Simulation summary

When perovskite-type RbNbO3 (space group Amm2, No. 38) (-4.5% (001) biaxial strain) is calculated with PET-OMat-S (machine-learned potential), the average volume per atom is 14 A^3/atom. As measured, unstrained RbNbO3 (Amm2) has a volume of 13.63 Å³/atom (300 K, diffraction).

We ran PBE+D3(BJ) on AuScSTe (space group R3m, No. 160) (using the AuAlSTe cell parameters) (remark: doubtful) and found that its electronic DOS in a window of about ±0.2 eV centered on the Fermi energy is 0.071 states/eV per atom.

We ran AM05+U on CaPbTi2O6 (space group Pmm2, No. 25) (remark: doubtful: it relaxed to a cell whose proportions differ from the given one's by over 8%) and found that its directionally averaged hole effective mass (harmonic mean) is 1.010 m0.

When 2H-AlN is calculated with rSCAN, the theoretical electronic band gap is 4.9 eV. Experiment gives it a band gap of 6.2 eV (2H, 300 K).

When MgZn3Te4 (space group Amm2) (-0.75% biaxial strain in the (001) plane) is calculated with DFT-HSE06, the theoretical direct gap Eg,dir is 2.161 eV. In experiments on unstrained MgZn3Te4 (alloy, F-43m), the band gap is 2.4 eV (UV-vis-NIR transmittance).

We ran HSEsol on ordered Sn0.25Si0.75 (space group P3m1, No. 156) and found that its theoretical direct gap Eg,dir is 0.690 eV.

When β-WB (space group Cmcm, No. 63) (pressurized to 5 GPa) is calculated with PET-MAD-S 1.6 (machine-learned potential), the average volume per atom is 10 A^3/atom. Experiment gives WB (I41/amd) at ambient pressure a volume of 10.27 Å³/atom (diffraction).

We ran DFT-PBE on Zn2As3I (space group C2/c, No. 15) (-0.75% strain applied along the [010] axis) and found that its average volume per atom is 24 A^3/atom.

We ran MS2 on SrAl2PbO6 (space group I-42m, No. 121) and found that its theoretical direct gap Eg,dir is 0.233 eV.

We ran r²SCAN+rVV10 on ZrWSe2Te2 (space group P2/m, No. 10) (remark: doubtful: it includes the strain energy of another functional's geometry) and found that its formation energy is -0.6 eV/atom.

When Ga4SbAs3 (space group P-43m) is calculated with HSEsol, the theoretical electronic band gap is 0.5 eV. Experiment gives GaAs0.75Sb0.25 (alloy, F-43m) a band gap of 1.08 eV (film, 300 K, photoemission).

When TlBPAs (space group R3m, No. 160) is calculated with DFT (LDA), the formation energy is 0.3 eV/atom.

When TlCl (space group Fm-3m, No. 225) is calculated with DFT-PBEsol, the Voigt-Reuss-Hill Poisson ratio ν_VRH is 0.355, the longitudinal sound speed in the polycrystalline material is 2.314 km/s, the shear sound speed (polycrystalline) is 1.096 km/s and the elastic-constant Debye temperature TD is 116.2 K. As measured, TlCl (CsCl type, Pm-3m) has a longitudinal speed of sound of 2.271 km/s (298 K, Hill average from single-crystal constants, ultrasonic pulse) and a transverse speed of sound of 1.147 km/s (300 K, Hill average from single-crystal constants, ultrasonic pulse). As measured, TlCl (Pm-3m) has a Poisson's ratio of 0.33 and a Debye temperature of 125 K (from elastic constants).

When WAl5 (space group P6322) (+1.6% uniaxial strain along [0001]) is calculated with PET-MAD-S 1.6 (machine-learned potential), the average volume per atom is 15 A^3/atom.

When GaAlO3 (space group R3, No. 146) is calculated with HSE06@PBE, the theoretical direct gap Eg,dir is 5.393 eV. Experimentally, GaAlO3 (alloy, R-3c) has a band gap of 6.45 eV (film, XPS energy-loss onset).

We ran AM05 on Sb2V2P3Cl3 (space group Pmm2, No. 25) (pressurized to 0.5 GPa) and found that its net magnetization is 0.4 Bohr magnetons per atom.

When Li3AuB4C4 (space group P2/m, No. 10) is calculated with PBE+D3(BJ), the theoretical electronic band gap is 0.0 eV.

When YLaAl2O6 (space group P-3m1) is calculated with HSEsol, the theoretical direct gap Eg,dir is 5.303 eV.

When Mg3S2Se (space group P3m1) is calculated with DFT-PBEsol, the average volume per atom is 24 A^3/atom.

We ran PET-OMAD-S (machine-learned potential) on TaWC2 (space group P4/mmm, No. 123) (+0.75% (001) biaxial strain) (remark: without LO-TO splitting) and found that its ω_max(Γ) is 627 1/cm.

When Sn3S5Se (space group P3m1) (-0.75% biaxial strain in the (0001) plane) is calculated with PBE+D3(BJ), the cell parameter a is 3.668 Å, the lattice parameter c is 17.63 Å, the volumetric mass density is 4.813 g/cc, the mean nearest-neighbour distance is 2.594 Å, the min. S–1NN distance is 2.582 Å and the largest S–ligand distance in the first coordination shell is 2.587 Å.

When PbF2 (space group Fm-3m, No. 225) is calculated with DFT-PBE, the CBM effective mass is 0.69 m0.

When ordered Hf0.25Zr0.75O2 (space group Amm2, No. 38) (+1.5% (010) biaxial strain) is calculated with DFT-PBEsol, the average volume per atom is 11 A^3/atom.

We ran AM05 on a sheet of Cu2SeTe (remark: doubtful) and found that its electron work function is 5.4 eV.

When CaBaHf2O6 (space group Amm2) (on the lattice of CaPbHf2O6) is calculated with mBJ, the CBM effective mass is 0.66 m0.

When AlB3Sb4 (space group Pmm2) is calculated with DFT (LDA), the theoretical electronic band gap is 0.0 eV.

When NiSi2 (space group Fm-3m) (-1.6% biaxial strain in the (110) plane) is calculated with PET-OMAD-S (machine-learned potential), the total energy per atom referenced to zero strain is 4.847 meV atom⁻¹ and the mean in-plane stress (negative in compression) is -3.679 GPa.

We ran DFT (LDA) on TiOF2 (space group P4/mmm, No. 123) (pressurized to 6 GPa) and found that its ΔV/V is -3.615 %.

We ran DFT-PBEsol on KLiTe2 (space group P63/mmc) and found that its average volume per atom is 34 A^3/atom.

When wurtzite CdTe (space group P6_3mc, No. 186) is calculated with PBE+D3, the elastic-constant Debye temperature TD is 149.2 K. As measured, CdTe (cubic, F-43m) has a Debye temperature of 162 K (300 K).

We ran DFT-PBEsol on TiWN (space group P3m1) (remark: without LO-TO splitting) and found that its ω_max(Γ) is 612 1/cm.

When MgTe (space group P63/mmc) (at 4 GPa) is calculated with HSE06@PBE, the theoretical direct gap Eg,dir is 1.347 eV. Experimentally, MgTe (F-43m) at ambient pressure has a band gap of 3.6 eV.